Computed values

Compound; Space group; Case; Method; Remark; Result; measured
AlSnN₂H; P-6m2; neutral aluminum-on-tin antisite defect, calculated in a cell of 30 atoms; HSE06; -; "calculated largest Eg near the Fermi energy 0.674 eV; calculated electronic gap between occupied and empty levels 0.000 eV; maximum local spin moment 0.119 μ_B"; -
C; Fd-3m; (111) surface, 4.1 Å film, hydrogen-capped; PBE+D2; -; calculated minimum direct energy gap 3.000 eV; bulk C (diamond, Fd-3m): smallest direct gap 7.3 eV
AuCu₃Sn₄; P2/m; tin-site aluminum (next to 2 Au and 4 Cu), on 1 of 16 sublattice sites; PBE; -; substitution energy E_sub -0.07 eV; -
ordered Hf₀.₅Zr₀.₅O₂; Pc; -; PBE; -; "length of lattice vector a 5.105 Å; lattice constant b 5.075 Å; unit-cell parameter c 5.295 Å"; -
ScGe₂SbSe₅; P3m1; nanosheet, number of layers: 1; LDA; doubtful; ionisation energy 6.40 eV; -
Hf₂PbSi; Pmn2₁; (1 0 0) slab, 4.0 Å slab; HSE06; -; work function 4.31 eV; -
RuRh; C2; (1 0 0) slab, 9.1 Å slab; PBEsol; -; near-Fermi-level density of states (DOS, window half-width ≈ 0.2 eV) 1.242 states/eV per atom; -
BaRu2P2; I4/mmm; (101) surface, 11.4 Å film; PBEsol; -; near-Fermi-level density of states (DOS, window half-width ≈ 0.2 eV) 0.546 states/eV per atom; -
GaAl2As3; P3m1; Mg substituting for Ga, 1 in 4; mBJ; doubtful: the moment doesn't fit the electron count, so bands are partly filled on this k-mesh; "calculated largest Eg near the Fermi energy 1.822 eV; calculated electronic gap between occupied and empty levels 0.000 eV"; -
wurtzite SiC; -; (10-10) slab, 8.0 Å film with H-terminated surfaces; PBE; -; calculated bandgap energy 2.98 eV; bulk SiC (2H, P63mc): band gap 3.3 eV
C15 HfFe2; Fd-3m; Mo substituting for Fe, 1 in 16; r2SCAN; doubtful: it includes the strain energy of another functional's geometry; substitution energy E_sub 0.80 eV; -
MgCd₂Cl₆; P-31m; nanosheet, 3-layer; HSE06@PBE; -; ionisation energy 8.86 eV; -
IrCo₂Ni; -; film with its surfaces parallel to the (100) planes, film thickness ca. 10 Å, Miller indices {100} referred to the underlying tetragonal lattice; PBEsol; -; "near-Fermi-level density of states (DOS, window half-width ≈ 0.2 eV) 1.304 states/eV per atom; spin polarization P close to the Fermi level -34.92 %; maximum local spin moment 2.001 μ_B"; -
Zr4CN3; R-3m; (11-20) surface, 8.2 Å film; PBE; -; calculated bandgap energy 0.00 eV; -
CuZnO₂; -; film with its surfaces parallel to the (110) planes, thickness ≈ 8 Å, indexed as {110} in the underlying tetragonal cell, Ge substituted for the outermost Cu; HSE03; -; ionisation energy 6.08 eV; -
MgAl2O4 spinel; Fd-3m; neutral Mg vacancy, 28-atom cell, from the pure elements; LDA; -; energy of formation 9.51 eV; -
alpha-Li₂O; -; -; PW91; -; "calculated largest Eg near the Fermi energy 5.068 eV; calculated electronic gap between occupied and empty levels 5.068 eV"; band gap 8.0 eV
TiMo3Al3; R3; V substituting for Ti, 1 in 5; optB88-vdW; -; near-Fermi-level density of states (DOS, window half-width ≈ 0.4 eV) 0.765 states/eV per atom; -
Ru3Os; Imm2; -; PW91; -; near-Fermi-level density of states (DOS, window half-width ≈ 0.4 eV) 0.797 states/eV per atom; -
TlInP2S7; C2; neutral S vacancy (site 2 of 4), 33-atom cell; PBE; -; displacement d_max of the most displaced host atom 1.061 Å; -
LuIn₃; Pm-3m; (1 1 1) slab, 5.2 Å slab; PBE; doubtful: it includes the strain energy of another functional's geometry; surface energy 0.69 J m-2; -
GaP; R-3m; (0001) slab, 12.6 Å slab; LDA; -; "mean nearest-neighbor separation 2.301 Å; slab thickness between the outermost nuclei 10.22 Å; shortest interatomic contact 2.262 Å"; -
Rh; Fm-3m; Au substituting for Rh, 1 in 27; PBE; -; near-Fermi-level density of states (DOS, window half-width ≈ 0.4 eV) 1.346 states/eV per atom; -
Pd₂Ni₃; C2/m; -; PBE; -; shortest interatomic contact 2.522 Å; -